DFT results

| formula | symmetry | theory | cell volume per atom [Å³/atom] | experimental value |
|---|---|---|---|---|
| Sc$_{4}$Ti$_{4}$TeO$_{16}$ | P-1, #2 | r2SCAN | 12.5 | - |
| GeSeS | C2/c | r2SCAN+D4 | 26.2 | - |
| BaFe$_{2}$B$_{2}$ | I4/mmm, #139 | r2SCAN | 15.6 | - |
| Ba$_{5}$PbBi$_{6}$O$_{17}$F | P1, #1 | r2SCAN | 16.9 | - |
| lithium hexafluorogallate | Ia-3, #206 | r2SCAN+rVV10 | 9.9 | Li3GaF6 (C2/c): volume 10.22 Å³/atom (293 K, diffraction) |
| BaIrTe$_{2}$ | P4/nmm, #129 | PBEsol | 29.1 | - |
| Cd$_{4}$Ge$_{3}$SiP$_{8}$ | P-4, #81 | r2SCAN | 22.1 | - |
| Ba3Sn2O7 | I4/mmm | r2SCAN | 15.5 | - |